First-principles data

## brucite MgH₂O₂ (space group No. 164)
PBE+D3(BJ) results
C33: 78.35 GPa
C44: 29.84 GPa
Poisson's ratio (Hill): 0.198
lab value: C33 = 46.3 GPa (brucite, trigonal, single crystal, 300 K, Brillouin scattering), C44 = 21.7 GPa (brucite, trigonal, single crystal, 300 K, Brillouin scattering)

## rock salt BaSe (space group No. 225), -1.5% uniaxial strain along [110]
PET-MAD-S 1.6 (machine-learned potential) results
average volume per atom: 36.3 Å^3/atom
lab value: unstrained BaSe (Fm-3m): volume = 35.94 Å³/atom (diffraction)

## Zr₂ScB₆ (space group No. 166)
PET-OMAD-S (machine-learned potential) results
average volume per atom: 10.0 Å^3/atom

## SnSi₅ (space group No. 119)
r²SCAN results
enthalpy of formation: 0.10 eV atom⁻¹

## wurtzite ZnS (space group No. 186)
HSE06 results
computed VBM–CBM gap: 3.54 eV
lab value: band gap = 3.91 eV (2H, 2 K, gap at Gamma)

## MgZn₂O₃ (space group No. 119), +3% uniaxial strain along [001]
PBEsol results
longitudinal sound speed in the polycrystalline material: 6.316 km s⁻¹
polycrystalline transverse sound velocity: 2.936 km s⁻¹
elastic Debye temperature θD: 431.6 K

## TaSb2 (space group I4/mcm)
MACE-MPA-0 (machine-learned potential) results
average volume per atom: 21.9 Å^3/atom

## alpha-Ti (space group P63/mmc), -0.8% biaxial strain in the (0001) plane
PBEsol results
average volume per atom: 16.6 Å^3/atom
lab value: unstrained Ti (P63/mmc): volume = 17.64 Å³/atom (diffraction)

## cubic TiH₂, +2% biaxial strain in the (001) plane, other dimensions held
PBEsol results
(ρλ)_ab: 11.34 10⁻¹⁶ Ω m²
ρ × λ parallel to the c axis: 12.97 10⁻¹⁶ Ω m²
strain energy: 4.882 meV per atom
average in-plane stress (tensile positive): 5.422 GPa

## InTe (space group Fm-3m), at 4 GPa
PET-OMat-S (machine-learned potential) results
average volume per atom: 28.7 Å^3/atom
lab value: InTe (Fm-3m) at ambient pressure: volume = 29.22 Å³/atom (diffraction)

## MgHgS2 (space group P-4m2), -3% uniaxial strain along [001]
PBE0 results
computed VBM–CBM gap: 2.88 eV

## KI (space group No. 225)
PBEsol results
polycrystalline shear modulus in the Voigt-Reuss-Hill approximation: 6.12 GPa
polycrystalline Young's modulus (Hill): 15.75 GPa
C11: 29.70 GPa
C12: 3.50 GPa
C44: 3.48 GPa
lab value: shear modulus = 6.2 GPa (cubic), Young's modulus = 14 GPa, C11 = 26.7 GPa (single crystal, 293 K, ultrasonic), C12 = 4.3 GPa (adiabatic), C44 = 3.7 GPa (295 K)